* AlAg (P-6m2), 3 + 3 superlattice: r2SCAN meta-GGA mean atomic volume 16.6 Å^3/atom; vs observed: AlAg (R-3m): volume 17.18 Å³/atom (diffraction)
* Au4AgIn (No. 65): HSE12s mean atomic volume 18.3 Å^3/atom
* Sc2Os3Co (No. 166): DFT (PBEsol) mean atomic volume 15.5 Å^3/atom
* ordered AlAs0.5P0.5 (No. 164), periodic 2/2 multilayer: LAK mean atomic volume 17.1 Å^3/atom
* NbSe2 (R-3m): rVV10 mean atomic volume 22.9 Å^3/atom; vs observed: NbSe2 (P-6m2): volume 21.56 Å³/atom (diffraction)
* ordered Mo0.5W0.5Ge2 (No. 65), periodic 1/1 multilayer: PET-OMat-S (machine-learned potential) mean atomic volume 15.4 Å^3/atom
* Sc2AlGaN4 (No. 6), periodic 2/2 multilayer: DFT (PBEsol) mean atomic volume 12.3 Å^3/atom
* KAu2As (No. 122): HSE06 hybrid DFT (remark: doubtful) mean atomic volume 33.5 Å^3/atom
* TaNbWAl (No. 123), periodic 4/4 multilayer: PET-MAD-S 1.6 (machine-learned potential) mean atomic volume 16.8 Å^3/atom
* Sc2VPO8 (No. 13), periodic 2/2 multilayer: r2SCAN meta-GGA mean atomic volume 11.1 Å^3/atom
* TiCo2CuAlGa (No. 25), periodic 1/1 multilayer: DFT (PBEsol) mean atomic volume 12.2 Å^3/atom
* Au3GaTe2Se2 (Fmm2), 1 + 1 superlattice: DFT (PBEsol) mean atomic volume 26.8 Å^3/atom
* TiRhCu2Ni2 (No. 44), periodic 1/1 multilayer: HISS mean atomic volume 12.1 Å^3/atom
* Ta4VWMn2 (P4/mmm), 2 + 2 superlattice: DFT (PBEsol) mean atomic volume 14.9 Å^3/atom
* orthorhombic NiGe (No. 62): LAK mean atomic volume 13.9 Å^3/atom; vs observed: volume 13.40 Å³/atom (diffraction)
* HfSiC2 (No. 26): r2SCAN meta-GGA mean atomic volume 12.7 Å^3/atom
* Cs2BiSbS4 (No. 160), periodic 1/1 multilayer: PET-OMAD-S (machine-learned potential) mean atomic volume 28.9 Å^3/atom
* CoF2 (No. 136): PET-OMat-S (machine-learned potential) mean atomic volume 12.1 Å^3/atom; vs observed: volume 11.68 Å³/atom (diffraction)
* Ca2CdZnSe2S2 (Pm), 2 + 2 superlattice: DFT (PBEsol) mean atomic volume 27.6 Å^3/atom
* Hf2V4AsP (No. 12), periodic 2/2 multilayer: r2SCAN meta-GGA mean atomic volume 15.3 Å^3/atom
* Zr2PtCo3Si2Ge2 (Pm), 2 + 2 superlattice: HSE06 hybrid DFT mean atomic volume 14.3 Å^3/atom
* FeMoCoPt (No. 129), periodic 1/1 multilayer: BEEF-vdW mean atomic volume 13.7 Å^3/atom
* Eu2Li2Te2HF (No. 11), periodic 2/2 multilayer: SevenNet-0 (machine-learned potential) mean atomic volume 21.2 Å^3/atom
* MnNiSeS (No. 115), periodic 4/4 multilayer: r2SCAN+rVV10 mean atomic volume 17.1 Å^3/atom
* ordered W0.5Mo0.5Ru (No. 123): DFT (PBEsol) mean atomic volume 14.4 Å^3/atom
* VZnAlGa (No. 119), periodic 3/3 multilayer: DFT (PBEsol) mean atomic volume 14.0 Å^3/atom
* TiCd (No. 129): r2SCAN meta-GGA mean atomic volume 18.8 Å^3/atom; vs observed: volume 18.88 Å³/atom (diffraction)
* CaPbCu4O6 (No. 25), periodic 1/1 multilayer: DFT (PBEsol) mean atomic volume 13.0 Å^3/atom
* CoIn2 (No. 123): SevenNet-0 (machine-learned potential) mean atomic volume 19.7 Å^3/atom; vs observed: CoIn2 (Fddd): volume 18.46 Å³/atom (diffraction)
* Ag2ZnCdInGa (No. 6), periodic 2/2 multilayer: HSE06 hybrid DFT (remark: doubtful: the cells may differ in a second way, such as a distortion that only some of them made, so their differences needn't come from the stated change) mean atomic volume 19.2 Å^3/atom
* Fe2CoNi (No. 47): MEAM (force field) (remark: doubtful: it relaxed to a cell whose proportions differ from the given one's by over 8%) mean atomic volume 11.5 Å^3/atom
* Ti2Ni2SiGe (No. 11), periodic 2/2 multilayer: HSE06 hybrid DFT mean atomic volume 13.2 Å^3/atom